First-principles data

DFT-LDA run on Ga2Al4P5As (Cm, #8), +2% (001) biaxial strain finished: CBM effective mass = 0.36 mₑ
HSE12s run on InGaS3 (P61, #169), -1.5% [0001] uniaxial strain finished: calculated smallest valence-to-conduction band gap at the same k-point = 3.370 eV [experiment: unstrained InGaS3 (P61): band gap 2.73 eV (imaging spectroscopic ellipsometry)]
PET-OMat-S (machine-learned potential) run on Mn2Hf2CSi2 (I4/mmm, #139) finished: average volume per atom = 13.7 A^3/atom
r²SCAN run on FePd4Ni4 (C2/m, #12), +1% (100) biaxial strain finished: calculated energy gap = 0.00 eV
revTPSS run on Pt2Ag5Au5 (Pmmm), +2% uniaxial strain along [010] finished: DOS near EF (about ±0.4 eV) = 0.374 states/eV per atom
r²SCAN run on TiTaFeCo (F-43m, #216) finished: length of lattice vector a = 6.047 Å, ρ = 10.32 g/cc, average nearest-neighbor distance = 2.619 Å
HSE06+D3 run on C6H18BGaO (P21/c), at 2 GPa finished: average volume per atom = 7.5 A^3/atom [experiment: C6H18BGaO (P21/c) at ambient pressure: volume 9.26 Å³/atom (190 K, diffraction)]
GGA-PBEsol run on KHg2PSe4 (I222, #23) finished: lowest zone-center optical phonon frequency (negative if imaginary) = -31.01 cm-1
DFT-LDA run on U2RuGa8 (P4/mmm, #123), +2.4% [001] uniaxial strain (remark: not the ground state) finished: DOS near EF (about ±0.4 eV) = 1.225 states/eV per atom, spin polarization near the Fermi level = 27.07 %, max. atomic spin moment ms = 1.108 μ_B
HSE06+BSE run on NaCN (Cc, #9), at 0.5 gigapascals finished: lowest direct exciton binding energy = 2.495 eV, first bright exciton energy EX = 4.181 eV, refractive index at 589 nm including excitonic effects = 1.638 [experiment: NaCN (B1, Fm-3m) at ambient pressure: refractive index 1.452 (at 589 nm)]
GGA-PBEsol run on ordered LaCuAl0.5Ga2.5 (Amm2, #38), -1.2% [001] uniaxial strain finished: average volume per atom = 18.6 A^3/atom
TASK run on Ni3Cu2Al (C2/m, #12) finished: calculated energy gap = 0.00 eV
r2SCAN+rVV10 run on C24H15F6O8NS8 (P-1, #2) finished: CBM effective mass = 3.56 mₑ
GGA-PBEsol run on Zr3PdNiCuAl3 (P-6, #174) finished: bulk modulus B = 142 GPa
PET-MAD-S 1.6 (machine-learned potential) run on ordered Cs2Rb0.5K0.5P (P-6m2, #187) finished: C44 = 5.92 GPa, Voigt-Reuss-Hill Poisson ratio ν_VRH = 0.344, polycrystalline longitudinal sound velocity = 2.304 km/s, transverse wave speed cT in a polycrystalline solid = 1.123 km/s, Debye temperature ΘD from the average sound velocity = 107.1 K
B1WC run on AgBC4N4 (P-43m, #215), at 6 gigapascals finished: average volume per atom = 16.7 A^3/atom